Comparing methods with experiment: thermal expansion at 300 K

γ-Y2Si2O7 (P21/c). Calculations give 1.6 10⁻⁶/K with r²SCAN, quasi-harmonic to first order and 1.6 10⁻⁶/K with r2SCAN. Measurements give 4 10⁻⁶/K (γ, approximate).

beta-PbO2 (P42/mnm). Calculations give 4.3 10⁻⁶/K with r2SCAN. Experiment gives 7.9 10⁻⁶/K (298 to 366 K).

rock-salt HfN (Fm-3m). Calculations give 6.06 10⁻⁶/K with PBEsol, 5.418 10⁻⁶/K with PET-OMAD-S (machine-learned potential) and 6.785 10⁻⁶/K with PBE. Experiment gives 6.9 10⁻⁶/K (293 to 1373 K, porosity 3.1%), 6.6 10⁻⁶/K (NaCl type) and 7 10⁻⁶/K.

Ba-I. Calculations give 19.61 10⁻⁶/K with r2SCAN, 18.85 10⁻⁶/K with PBEsol and 22.29 10⁻⁶/K with PBE. In the lab it is 18 10⁻⁶/K (273 to 373 K) and 18.4 10⁻⁶/K (bcc, 293 K).

white tin (Sn). Calculations give 21 10⁻⁶/K with r2SCAN. In the lab it is 23 10⁻⁶/K (body-centered tetragonal, 293 K).

wolframite-type MgWO4. Calculations give 7.086 10⁻⁶/K with PBEsol, 7.5 10⁻⁶/K with r2SCAN and 7.5 10⁻⁶/K with r²SCAN+U, quasi-harmonic to first order. In the lab it is 8.26 10⁻⁶/K (along b, 303 to 873 K, high-temperature powder XRD).

eulytine-type Bi4Ge3O12. Calculations give 7.1 10⁻⁶/K with r2SCAN. Measurements give 6.3 10⁻⁶/K (288 to 398 K).

chalcopyrite AgGaTe2. Calculations give 7.4 10⁻⁶/K with r²SCAN+rVV10, 6.536 10⁻⁶/K with PBEsol and 8.158 10⁻⁶/K with r2SCAN. In the lab it is 4.2 10⁻⁶/K.

farringtonite Mg3(PO4)2 (P21/c). Calculations give 7.7 10⁻⁶/K with r2SCAN. In the lab it is 7.97 10⁻⁶/K (farringtonite, Mg3(PO4)2-I, 293 K, high-temperature powder XRD).

L12 AuCu3 (Pm-3m). Calculations give 13.63 10⁻⁶/K with PBEsol and 17.33 10⁻⁶/K with PET-OMAD-S (machine-learned potential). Measurements give 15.9 10⁻⁶/K (Cu3Au I, ordered, 293 K).

rock-salt SnTe (Fm-3m). Calculations give 18.33 10⁻⁶/K with PBEsol, 24.6 10⁻⁶/K with r²SCAN+rVV10, quasi-harmonic to first order and 17.39 10⁻⁶/K with LDA. In the lab it is 18.6 10⁻⁶/K (313 to 673 K, high-temperature X-ray diffraction), 21 10⁻⁶/K (cubic, 270 K) and 21.3 10⁻⁶/K (298 K).

fluorite-type NiSi2. Calculations give 9.9 10⁻⁶/K with r2SCAN, 9.892 10⁻⁶/K with PBEsol and 10 10⁻⁶/K with first-order quasi-harmonic phonons in HSE06 (with r²SCAN's k-mesh correction). Experiment gives 12.06 10⁻⁶/K.